First-principles data

Compound	Space group	System	Method	Remark	Formation energy [eV per atom]	lab value
Pb3SSe2	Immm	-	r2SCAN+rVV10	doubtful: it includes the strain energy of another functional's geometry	-0.69	-
Y6Tl2SiC	#225	-	PET-MAD-S 1.6 (machine-learned potential)	-	-0.49	-
orthorhombic PtGe	-	-	GGA-PBE	-	-0.47	formation enthalpy -90.79 kJ/mol (direct synthesis calorimetry)
BaSr5GaBiO2	P4/mmm	-	r²SCAN	-	-1.57	-
δ-HfN	-	-	AM05	doubtful: it includes the strain energy of another functional's geometry	-2.03	formation enthalpy -369.2 kJ/mol, or -1.9132 eV/atom (298.15 K)
ordered InSb0.25P0.75	#215	-	MACE-MPA-0+D3(BJ) (machine-learned potential)	-	-0.11	-
1T-PtSe2	-	nanosheet, 1 layer thick	optB88-vdW	doubtful: it includes the strain energy of another functional's geometry	-0.26	-
AuGe2	#225	-	DFT-LDA	-	0.14	-
FeIrCo12	#148	-	revTPSS	doubtful: it includes the strain energy of another functional's geometry	0.03	-
YScN2	P4/mmm	-	WC	doubtful: it includes the strain energy of another functional's geometry	-2.13	-
NiCu	#187	-	SevenNet-l3i5 (machine-learned potential)	-	0.02	-
Co2Cu	#12	-	GGA-PBE	-	0.12	-
LaSiGeTaO8	#119	-	MACE-MPA-0 (machine-learned potential)	-	-2.73	-
In6Ga6AsP2Sb9	#1	-	PET-MAD-S 1.6+D3(BJ) (machine-learned potential)	-	-0.23	-
Na6AuAgO4	#65	-	GGA-PBE	-	-1.06	-
Sr2Cu6P5	I4/mmm	-	GGA-PBE	-	-0.47	-